Calculated properties

formula, symmetry, case, functional, remark, result, lab value
15R-SiC, R3m, +1.5% shear strain between [11-20] and [1-100], BLYP, -, mean electron effective mass 0.37 m_e, "unstrained SiC (15R, R3m): electron mass 1 m_e"
Ti3SSe2Te3, P3m1, -, rev-vdW-DF2, -, volume 23.8 Å³/atom, -
wurtzite InSb, P63mc, +2.4% uniaxial strain along [0001], DFT-r2SCAN, -, "energy relative to the unstrained cell 4.639 meV/atom; uniaxial stress, positive in tension 1.796 GPa", -
Nb2Ni, I4/mcm, -, mBEEF, doubtful: it includes the strain energy of another functional's geometry, formation energy -0.17 eV/atom, -
Re4W2Ta, I4mm, -, PET-MAD-S 1.6 (machine-learned potential), -, lowest optical phonon at the zone centre (negative if imaginary) 66.83 cm⁻¹, -
α-MnSO4, -, "-3.6% biaxial strain in the (001) plane, other dimensions held", DFT-PBEsol, without LO-TO splitting, highest zone-center phonon frequency 1232 cm-1, -
Pb6SSeTe4, Cm, -, GFN1-xTB (tight binding), -, shear modulus (Hill average) 30.51 GPa; Young's modulus (Hill average) 80.53 GPa; Poisson's ratio (Hill average) 0.320; longitudinal speed of sound in a polycrystal 3.557 km/s; transverse speed of sound in a polycrystal 1.831 km/s; elastic Debye temperature 200.2 K, -
MoWNbSe6, P3m1, on the lattice of NbWMoS6, rVV10, -, density of states within about 0.2 eV of the Fermi level 0.327 states/eV per atom; shear modulus (Hill average) 56.71 GPa; Young's modulus (Hill average) 145.0 GPa; elastic constant C11 231.3 GPa; elastic constant C12 75.81 GPa; elastic constant C13 60.34 GPa, -
Be2Si2P3As, Fmm2, P1 order with 67% unlike pairs, DFT-PBEsol, -, energy relative to the C2 order 6.889 meV/atom, -
FeKO3, Pm-3m, spins 120° spiral, DFT-HSE06, -, density of states within about 0.4 eV of the Fermi level 0.298 states/eV per atom; largest spin moment on one atom 3.063 μB, -
TaMoRu3Co3, P-4m2, +0.75% shear strain between [100] and [001], DFT (LDA), -, density of states within about 0.2 eV of the Fermi level 0.916 states/eV per atom; energy relative to the unstrained cell 0.483 meV/atom; shear stress 1.619 GPa, -
B2 YSb, -, -, MS2, -, volume 26.7 Å³/atom, YSb (Fm-3m): volume 29.28 Å³/atom (diffraction)
TaGeBi, P4/nmm, on the lattice of TaGeSb, DFT (LDA), -, calculated band gap 0.00 eV, -
SiSeS, P-4m2, -, rev-vdW-DF2, -, elastic constant C33 29.38 GPa; elastic constant C44 12.04 GPa; Poisson's ratio (Hill average) 0.275, -
TiSnZrS3Se3, R3, -, r²SCAN+D3(BJ), -, formation energy -1.16 eV/atom, -
NbHf2B6, P6/mmm, -, DFT-r2SCAN, -, lattice constant a 5.406 Å; lattice constant c 3.426 Å; density 9.861 g/cm³; mean distance to the nearest neighbour 2.026 Å, -
AuK2Rb2Br2Cl, P2/m, +2.4% biaxial strain in the (001) plane, revPBE0, -, calculated band gap 4.61 eV, -
CoBaSeSO8, Cm, spins 120° spiral, DFT-PBEsol, doubtful, energy relative to the parallel start -46.55 meV per Co atom, -
C2N2S3, Pnma, at 6 GPa, HSE12s, doubtful, mean electron effective mass 0.71 m_e, -
Al3Sb2As, Cmcm, +2.4% uniaxial strain along [001], PET-MAD-S 1.6 (machine-learned potential), -, volume 21.9 Å³/atom, -
IrV5, Cmmm, at 2 GPa, DFT-PBEsol, -, density of states within about 0.2 eV of the Fermi level 0.767 states/eV per atom, -
MnTa2S2Se4, P3m1, spins ferromagnetic, vdW-DF, -, calculated band gap 0.00 eV, -
Xe, P6_3/mmc, -, HSE06+D3, -, lattice constant a 4.674 Å; lattice constant c 7.634 Å; density 3.019 g/cm³; mean distance to the nearest neighbour 4.674 Å; shortest distance from Xe to its first shell of neighbours 4.674 Å; longest distance from Xe to its first shell of neighbours 4.675 Å, "Xe (P63/mmc): a = 4.34 Å (film, 26 K); Xe (solid, Fm-3m): density 3.64 g/cm³ (130 K)"
FeMn, Cmmm, -1.2% biaxial strain in the (010) plane, PBEsol+DMFT, -, largest lasting moment of a d shell in the paramagnet 0.729 μB; largest instantaneous moment of a d shell 2.173 μB; mass enhancement of the quasiparticles 1.881, -